Computed values

Crystal; Symmetry; Case; Method; Remark; Result; lab value
triclinic Sn2SSe3; P-1; neutral vacancy on the Se sublattice (site 3 of 3), 24-atom host supercell; HSE06@PBE; -; "computed max. energy gap near E_F 0.667 eV; computed HOMO-LUMO energy gap ΔE_HL 0.667 eV"; -
zinc-blende AlP; F-43m; -; DFT (PBEsol); -; highest Γ-point phonon frequency of the simulation cell 435.1 1/cm; -
orthorhombic W3GeSi5; Fmm2; (100) surface, 6.8 Å thick; DFT (PBEsol); -; "mean nearest-neighbour (NN) spacing 2.530 angstrom; geometric slab thickness excluding atomic radii 5.037 angstrom; separation of the closest pair of atoms 2.484 angstrom"; -
half-Heusler NiMnSb; F-43m; (110) surface, 8.2 Å film; DFT (r2SCAN); doubtful: it includes the strain energy of another functional's geometry; γ_surf 1.31 J/m2; -
monoclinic NbWS3Se; Cm; -; PBE+D3(BJ); -; average interlayer distance d 6.084 angstrom; -
rutile WO2; P42/mnm; -; AM05; -; density of electronic states g(E) within roughly 0.2 eV on either side of the Fermi level 0.288 states/eV per atom; -
trigonal Sn5Ge11; P3m1; Bi on the Sn site (site 4 of 5), 20% Bi doping; DFT (PBEsol); -; "unit-cell edge length a 4.211 angstrom; length of lattice vector c 28.11 angstrom; average distance from the dopant site to its 4 nearest neighbors 2.773 angstrom; relative change in mean atomic volume 2.294 %"; -
trigonal TiS2; P-3m1; -; rev-vdW-DF2; -; density of electronic states g(E) within roughly 0.4 eV on either side of the Fermi level 0.210 states/eV per atom; -
rhombohedral LuAlO3; R32; -; DFT (PBEsol); doubtful: it includes the strain energy of another functional's geometry; E_form -3.17 eV atom⁻¹; -
V2CSi; R-3m; -; DFT (r2SCAN); -; density of electronic states g(E) within roughly 0.4 eV on either side of the Fermi level 0.869 states/eV per atom; -
hexagonal LiRh; P-6m2; (11-20) surface, 7.9 Å thick; DFT (PBE); doubtful; density of electronic states g(E) within roughly 0.2 eV on either side of the Fermi level 0.908 states/eV per atom; -
cubic Rh; Fm-3m; (001) surface, 9.5 Å thick; MEAM (force field); -; γ_surf 2.91 J/m2; -
rhombohedral Zr3PtS8; R-3m; neutral Pt antisite on the Zr site, 24-atom supercell, referenced to the pure elements; DFT (PBEsol); doubtful: it includes the strain energy of another functional's geometry; E_f 3.92 eV; -
rhombohedral Ge13Si; R3m; neutral vacancy on the Ge sublattice (site 4 of 13), 42-atom simulation cell, Ge-rich chemical potentials; DFT (PBEsol); doubtful; E_f 2.19 eV; -
zinc-blende CdTe; F-43m; (110) surface, 11.7 Å film; r2SCAN+D4; -; ionisation energy 5.51 eV; ionisation energy 5.8 eV ((110) face)
orthorhombic SnO; Pmn21; -; HSE06@PBE; -; computed min. direct gap 2.732 eV; SnO (P4/nmm): smallest direct gap 2.27 eV
AlCu; -; (100) slab, approximately 9 Å thick, with Ti on the outermost Al sites; DFT (PBEsol); -; density of electronic states g(E) within roughly 0.2 eV on either side of the Fermi level 0.531 states/eV per atom; -
rhombohedral NaCrSe2; R-3m; (11-20) surface, 5.7 Å thick; DFT (PBE); -; workfunction 4.10 eV; -
orthorhombic TiPtSi; Pnma; neutral Pt antisite on the Si site, 24-atom supercell, referenced to the pure elements; DFT (PBEsol); -; E_f 2.12 eV; -
Bi2Sb4Te9; -; 2D slab; DFT (PBE); -; ionisation energy 5.10 eV; -
gamma-LiAlO2; -; (001) surface, 6.3 Å thick; DFT (PBE); -; computed energy gap 3.86 eV; -
SrSnP; P4/nmm; -; PET-OMAD-S (machine-learned potential); -; mean atomic volume 27.7 Å³/atom; -
Pt2CuAl6; P-3m1; -; DFT (PBEsol); -; E_form -0.63 eV atom⁻¹; -
tetragonal SiO2; I-4m2; neutral vacancy on the O sublattice (site 2 of 3), 30-atom simulation cell, O-rich chemical potentials; SevenNet-0+D3(BJ) (machine-learned potential); -; E_f 5.77 eV; -